Relaxed structures from a DFT study of O on F's site in MgF2 (P42/mnm)

They can include metastable forms and reference structures, such as a clean host or a free molecule. Learned potentials proposed many of the starting structures, and made any amorphous part.

A periodic cell (F51Mg26O, charge +2, net moment 1 μB), relaxed in DD-RSH-CAM with forces of up to 0.20 eV/Å left:
78
Lattice="9.2388 0 -3.0447 0 4.6194 -9.1341 4.6194 9.2388 0" pbc="T T T"
F 8.371 5.498 -10.741
Mg 6.976 6.858 -10.65
F 10.122 8.28 -10.677
F 10.163 12.869 -10.657
Mg 11.491 11.451 -10.595
F 8.281 10.164 -10.524
Mg 9.254 4.604 -9.19
F 5.974 6.034 -9.164
F 7.777 7.845 -9.168
Mg 4.701 4.508 -9.096
F 10.663 6.059 -9.142
Mg 9.215 9.211 -9.055
F 10.614 10.599 -9.084
F 6.011 10.705 -9.133
F 12.436 12.438 -9.143
F 7.852 12.462 -9.104
F 3.279 7.864 -8.972
Mg 4.651 9.385 -9.017
F 8.268 5.574 -7.753
F 0.908 3.759 -7.696
F 3.684 5.551 -7.652
F 5.543 3.704 -7.569
Mg 6.881 6.972 -7.62
F 10.111 8.301 -7.568
F 5.517 8.38 -7.581
F 8.31 10.128 -7.575
F 12.925 10.133 -7.575
Mg 11.554 11.52 -7.589
Mg 6.956 11.57 -7.593
Mg 11.524 6.939 -7.546
F 3.689 10.131 -7.535
Mg 2.449 7.068 -7.396
Mg 9.062 4.721 -6.271
F 3.201 3.241 -6.083
F 7.853 3.21 -6.061
Mg 4.61 4.625 -6.097
F 10.602 5.931 -6.076
F 6.039 6.019 -6.097
F 7.838 7.799 -6.083
Mg 9.218 9.244 -6.061
F 10.631 10.645 -6.062
F 6.015 10.684 -6.11
Mg 4.659 9.283 -6.006
F 3.248 7.904 -5.942
Mg 2.271 2.306 -4.58
Mg 6.878 2.306 -4.561
F 0.859 3.764 -4.586
F 5.547 3.773 -4.556
F 8.383 5.426 -4.571
F 3.723 5.59 -4.607
Mg 11.467 6.83 -4.564
Mg 6.927 6.939 -4.574
F 10.137 8.271 -4.579
F 10.203 3.488 -4.48
F 5.534 8.32 -4.53
F 8.345 10.124 -4.517
F 12.908 10.11 -4.501
F 1.317 1.403 -3.193
F 3.282 3.315 -3.182
Mg 4.641 4.777 -3.135
Mg 13.636 9.006 -3.072
Mg 9.281 9.12 -3.072
F 5.983 1.403 -3.005
F 7.806 3.223 -3.015
F 10.581 5.899 -3.036
F 6.07 6.034 -2.999
F 12.354 7.655 -3.031
F 3.207 7.765 -2.966
F 7.868 7.769 -3.04
Mg 4.6 9.245 -3.037
Mg 9.059 4.716 -2.88
F 3.816 0.764 -1.501
Mg 3.631 2.568 -1.541
F 5.299 3.561 -1.506
F 3.685 5.429 -1.5
Mg 6.937 7.002 -1.488
F 5.523 8.389 -1.472
O 1.428 2.281 -1.224
